Relaxed structures from a DFT study of vanadium (V, which isn't a vacancy) on Zr's site in ZrSiO4 (I41/amd)

They can include metastable forms and reference structures, such as a clean host or a free molecule. Learned potentials proposed many of the starting structures, and made any amorphous part.

A periodic cell (O64Si16VZr15, charge -1, net moment 2 μB), relaxed in HSE06:
96
Lattice="6.6226 -6.6226 5.988 6.6226 6.6226 5.988 -6.6226 -6.6226 5.988" pbc="T T T"
O -1.221 -1.654 2.669
O 1.222 -1.654 2.67
Si 0 -1.661 3.738
Zr 3.323 1.661 3.74
O 3.331 -2.869 4.175
O 3.346 -0.441 4.166
O 0 -2.88 4.808
O 0 -0.451 4.826
Zr 0 -4.976 5.226
Si 3.372 -1.652 5.26
O 4.515 1.674 5.65
O -4.522 -4.978 5.657
O -2.093 -4.967 5.659
O 2.093 -4.966 5.659
O 4.523 -4.978 5.656
O 2.091 1.654 5.665
O 2.124 -1.651 6.312
O 4.574 -1.644 6.345
Si -3.311 -4.969 6.735
Si 3.311 -4.969 6.735
Zr 0 -1.66 6.734
Si 3.312 1.661 6.735
Zr 6.623 4.953 6.723
V 6.624 -1.771 6.897
O 0.001 -3.749 7.126
O 6.624 0.403 7.112
O 0 -6.182 7.172
O 6.623 -6.196 7.158
O 6.622 -3.776 7.158
O 6.622 2.86 7.173
O -3.303 -6.186 7.812
O 3.304 -6.185 7.811
O -3.327 -3.752 7.806
O 3.327 -3.753 7.806
O 3.303 0.451 7.817
O 3.318 2.877 7.813
Zr -3.299 -8.279 8.242
Zr 3.3 -8.278 8.243
Si 6.623 -4.98 8.236
Si 0 -4.945 8.23
Zr 3.341 -1.653 8.213
Si 6.623 1.598 8.202
O -1.212 -8.327 8.645
O 1.212 -8.325 8.645
O -1.217 -1.656 8.645
O 1.217 -1.656 8.644
O 5.412 -1.677 8.664
O 7.833 -1.68 8.664
O 5.407 -4.984 9.316
O 7.839 -4.985 9.317
O -1.234 -4.889 9.276
O 1.235 -4.891 9.276
O 5.411 1.625 9.301
O 7.834 1.625 9.301
Si 0 -8.253 9.749
Zr 3.301 -4.961 9.73
Si 6.623 -1.669 9.738
Si 0 -1.645 9.727
Zr 3.315 1.659 9.73
Zr 9.931 1.659 9.729
O 3.326 -2.869 10.149
O 9.92 -2.868 10.149
O 3.317 -0.435 10.149
O 9.927 -0.436 10.148
O 3.293 -9.492 10.163
O 3.277 -7.063 10.154
O -0.002 -6.905 10.59
O 0.001 -2.853 10.816
O 6.623 -2.882 10.817
O 6.624 -0.451 10.814
O 0 -0.419 10.796
O 0.001 -9.424 10.871
Zr 0.001 -11.535 11.244
Si 3.251 -8.274 11.247
Zr 0 -5.004 11.228
Zr 6.622 -4.974 11.228
Si 3.314 -1.653 11.224
Si 9.932 -1.652 11.224
O 2.108 -4.949 11.638
O 4.533 -4.969 11.654
O 2.05 -8.266 12.333
O 4.499 -8.274 12.3
O 2.1 -1.653 12.302
O 4.529 -1.652 12.303
O 8.717 -1.653 12.303
O 11.146 -1.653 12.302
Si 3.311 -4.962 12.723
Zr 6.623 -1.663 12.742
O 6.623 -3.762 13.134
O 6.623 -6.186 13.158
O 3.32 -6.172 13.804
O 3.304 -3.746 13.801
Zr 3.283 -8.276 14.2
Si 6.623 -4.962 14.227
O 5.407 -4.938 15.301
O 7.839 -4.939 15.301

A periodic cell (O64Si16VZr15, charge -1, net moment 2 μB), relaxed in DD-RSH-CAM with forces of up to 0.21 eV/Å left:
96
Lattice="6.6226 -6.6226 5.988 6.6226 6.6226 5.988 -6.6226 -6.6226 5.988" pbc="T T T"
O -1.199 -1.656 2.661
O 1.216 -1.656 2.676
Si 0.005 -1.655 3.746
Zr 3.309 1.653 3.741
O 3.337 -2.861 4.17
O 3.337 -0.449 4.171
O -0.002 -2.868 4.814
O -0.002 -0.442 4.816
Zr 0 -4.975 5.236
Si 3.362 -1.655 5.266
O -4.519 -4.955 5.666
O -2.1 -4.973 5.662
O 2.097 -4.962 5.661
O 4.509 -4.975 5.657
O 2.098 1.65 5.661
O 4.508 1.663 5.657
O 2.112 -1.654 6.3
O 4.551 -1.654 6.353
V 6.739 -1.656 6.585
Si -3.31 -4.967 6.737
Si 3.306 -4.967 6.738
Zr 0.013 -1.658 6.749
Si 3.306 1.656 6.739
Zr 6.626 4.969 6.737
O 6.611 -3.723 7.131
O 6.61 0.412 7.129
O -0.003 -6.177 7.16
O 6.619 -6.152 7.164
O -0.003 -3.761 7.161
O 6.619 2.842 7.161
O -3.312 -6.176 7.813
O 3.312 -6.181 7.806
O -3.305 -3.762 7.814
O 3.297 -3.77 7.821
O 3.297 0.46 7.824
O 3.312 2.87 7.808
Zr -3.305 -8.276 8.249
Zr 3.315 -8.276 8.232
Si -0.002 -4.969 8.238
Si 6.619 -4.915 8.218
Zr 3.357 -1.657 8.229
Si 6.619 1.604 8.215
O -1.198 -8.279 8.649
O 1.218 -8.28 8.642
O 1.191 -1.655 8.647
O 7.767 -1.655 8.599
O -1.227 -1.655 8.664
O 5.265 -1.656 8.861
O -1.213 -4.972 9.311
O 1.206 -4.976 9.311
O 5.414 -4.938 9.308
O 7.83 -4.948 9.3
O 5.416 1.628 9.308
O 7.828 1.638 9.3
Si 0.014 -8.278 9.724
Zr 3.305 -4.956 9.727
Si -0.01 -1.656 9.734
Si 6.598 -1.656 9.715
Zr 3.305 1.645 9.734
Zr 9.931 1.66 9.737
O 3.325 -9.486 10.145
O 3.325 -7.069 10.146
O 9.91 -2.864 10.149
O 9.91 -0.447 10.147
O 3.244 -2.882 10.184
O 3.244 -0.43 10.182
O 0.03 -9.484 10.794
O 0.03 -7.073 10.795
O 0 -2.864 10.817
O 6.663 -2.86 10.818
O 0 -0.446 10.816
O 6.663 -0.45 10.816
Si 3.322 -8.278 11.225
Zr -0.003 -4.998 11.247
Zr 6.623 -4.958 11.216
Si 3.292 -1.655 11.231
Si 9.93 -1.655 11.222
Zr -0.003 -11.559 11.253
O 2.105 -4.979 11.654
O 4.52 -4.961 11.651
O 2.121 -8.277 12.3
O 4.528 -8.277 12.303
O 2.101 -1.656 12.331
O 4.516 -1.656 12.294
O 8.734 -1.656 12.311
O 11.144 -1.656 12.293
Si 3.312 -4.967 12.727
Zr 6.629 -1.653 12.71
O 6.619 -6.171 13.147
O 6.62 -3.758 13.146
O 3.317 -6.172 13.805
O 3.311 -3.758 13.803
Zr 3.258 -8.281 14.208
Si 6.62 -4.965 14.225
O 5.41 -4.961 15.299
O 7.829 -4.957 15.299
